| Formula | Space group | Case | Method | Remark | Result | lab value |
|---|---|---|---|---|---|---|
| AgLuSSe | R-3m | -1.5% (11-20) biaxial strain | DFT (r2SCAN) | - | total (electronic + ionic) dielectric constant 20.4 | - |
| ordered BaSe0.25Te0.75 | Cmmm | +1.6% (001) biaxial strain | DFT (r2SCAN) | - | cell length a 10.01 Å; b-axis lattice constant 14.15 Å; cell length c 4.864 Å; ρ_calc 4.875 g/cm³; average nearest-neighbor distance ⟨dNN⟩ 3.468 Å; distance from tellurium to the closest atom in its first coordination shell 3.490 Å | - |
| HfNbSi4C6 | Cm | - | hybrid DFT (HSE06) | - | theoretical E_gap 0.00 eV | - |
| SnZn2Cd3 | P4/mmm | - | HISS | - | theoretical E_gap 0.00 eV | - |
| AlY5N6 | Cmmm | - | DFT (PBEsol) | - | lowest q = 0 optical phonon frequency ν_opt (minus sign if imaginary) -300.7 1/cm | - |
| PbFBr | P2_1/m | - | rVV10 | - | atomic volume 27.2 Å³/atom | PbFBr (P4/nmm): volume = 22.10 Å³/atom (diffraction) |
| V2CGe MAX phase | - | at 6 GPa | DFT (PBEsol) | - | atomic volume 11.2 Å³/atom | - |
| AlFeHfMo | P4mm | - | DFT (r2SCAN) | - | atomic volume 15.9 Å³/atom | - |
| Co3Ni2Cu | P4/mmm | - | MACE-MPA-0 (machine-learned potential) | - | elastic stiffness constant C44 131.4 GPa; Poisson's ratio (Hill) 0.294; polycrystalline longitudinal elastic wave velocity vl 6.136 km s⁻¹; transverse elastic wave velocity in the polycrystal 3.312 km s⁻¹; Debye temperature from elastic wave velocities 493.2 K | - |
| Al2Ni3AgHf2 | P-4m2 | - | DFT (PBEsol) | - | atomic volume 14.6 Å³/atom | - |
| Mo2SSe2Te | P3m1 | - | DFT (r2SCAN) | doubtful: it includes the strain energy of another functional's geometry | formation enthalpy -0.44 eV/atom | - |
| AlInSc2N4 | R3m | - | optB88-vdW | - | directionally averaged hole effective mass (harmonic mean) 0.623 m_e | - |
| Mg4Pt3AuAl2 | C2 | - | DFT (PBEsol) | - | bulk modulus B0 105 GPa | - |
| CdSr2I6 | P-31m | at 4.5 GPa | HSE06+D3 | - | theoretical minimum direct energy gap 3.003 eV | - |
| SrBaPF | P4/nmm | - | r2SCAN+D4 | - | formation enthalpy -2.23 eV/atom | - |
| BiTi2Sc2Sb | I4mm | - | DFT (PBEsol) | - | formation enthalpy -0.61 eV/atom | - |
| CSe2 | Cmce | at 6 GPa | HSE06+D3 | without LO-TO splitting | highest-frequency Γ mode without LO–TO splitting 1331 1/cm | - |
| SrAg2SiS3Se | P1 | - | PET-MAD-S 1.6 (machine-learned potential) | - | bulk modulus B0 44 GPa | - |
| Ga2AlN3 | Imm2 | - | PET-OMAD-S (machine-learned potential) | - | arithmetic mean of the Voigt and Reuss shear moduli 104.0 GPa; Hill Young's modulus EH 262.8 GPa; Poisson's ratio (Hill) 0.263; Vickers hardness (empirical model) 15.71 GPa; polycrystalline longitudinal elastic wave velocity vl 7.884 km s⁻¹; transverse elastic wave velocity in the polycrystal 4.470 km s⁻¹ | - |
| CuPdRhZr | Pmmm | using the ZrRhPdAu cell parameters | DFT (PBEsol) | without LO-TO splitting | highest-frequency Γ mode without LO–TO splitting 184 1/cm | - |
| Li2AgSn | F-43m | - | DFT (LDA) | - | atomic volume 16.3 Å³/atom | volume = 17.58 Å³/atom (diffraction) |
| Ag2GeSe2Te | Cmc21 | - | DFT (r2SCAN) | - | lowest q = 0 optical phonon frequency ν_opt (minus sign if imaginary) 23.05 1/cm; average lattice thermal conductivity at room temperature 0.433 W/m·K; isotropic average of the lattice thermal conductivity tensor at room temperature in the absence of isotopic disorder 0.434 W/m·K | - |
| WMoPt2 | P4/mmm | - | hybrid DFT (HSE06) | - | density of states within about 0.2 eV of the Fermi energy 0.588 states/eV per atom; mean magnitude of the group velocity on the Fermi surface 3.547 10⁵ m/s | - |
| Ni3Sn-type InTi3 | - | - | rSCAN | - | atomic volume 17.9 Å³/atom | - |
| InCdTi10 | C2/m | -2% strain applied along the [100] axis | DFT (LDA) | - | atomic volume 16.6 Å³/atom | - |
| AlGaCu2OSe3 | P1 | - | DFT (r2SCAN) | - | ρ_calc 5.321 g/cm³; average nearest-neighbor distance ⟨dNN⟩ 2.127 Å; cell length a 5.302 Å; b-axis lattice constant 5.410 Å; cell length c 6.380 Å; mean first-shell distance ⟨R⟩ for the Ga site 1.913 Å | - |
| SnSbTe3 | P21/m | on the lattice of GeSbTe3 | SCAN | doubtful | density of states within about 0.2 eV of the Fermi energy 0.416 states/eV per atom | - |
| Cd2GeSe4 | I-42m | - | DFT (LDA) | - | formation enthalpy -0.40 eV/atom | - |
| Ga4BAs5 | R3m | -0.5% strain applied along the [11-20] axis | DFT (PBEsol) | - | total energy per atom referenced to zero strain 0.173 meV atom⁻¹; uniaxial stress σ (positive in tension) -0.556 GPa | - |
| ZnTi2 | P-62m | - | hybrid DFT (HSE06) | doubtful: it relaxed to a cell whose proportions differ from the given one's by over 8%; without LO-TO splitting | highest-frequency Γ mode without LO–TO splitting 327 1/cm | - |
| CsClF6 | R-3m | - | DFT (PBEsol) | doubtful | CBM effective mass 2.51 m_e | - |
| ordered MgSe0.5Te0.5 | R-3m | +0.5% strain applied along the [1-100] axis | SOGGA11 | without LO-TO splitting | highest-frequency Γ mode without LO–TO splitting 314 1/cm | - |